Compound & Symmetry & Case & Functional & Volume per atom [Å³ per atom] & measured \\
\hline
ZrTiS4 & Pmmn & - & DFT-r2SCAN & 23.5 & - \\
fcc Cu & - & - & DFT-PBEsol & 11.3 & volume = 11.50 Å³/atom (diffraction) \\
AgMnP & P-62m, hexagonal & - & MACE-MPA-0 (machine-learned potential) & 16.4 & - \\
AuScSe2 & P3m1, trigonal & +1.2% biaxial strain in the (11-20) plane & DFT-PBEsol & 24.9 & - \\
antiperovskite Ca3SnO & - & - & DFT-PBEsol & 21.8 & volume = 22.59 Å³/atom (diffraction) \\
AgCrO2 & C2/m, monoclinic & - & DFT-PBEsol & 11.5 & AgCrO2 (R-3m): volume = 11.90 Å³/atom (diffraction) \\
TiNiCu & I4mm, tetragonal & +2% uniaxial strain along [110] & vdW-DF2 & 13.9 & - \\
AgAlOSe & Pmm2 & at 1.5 GPa & PBE+D3(BJ) & 21.1 & - \\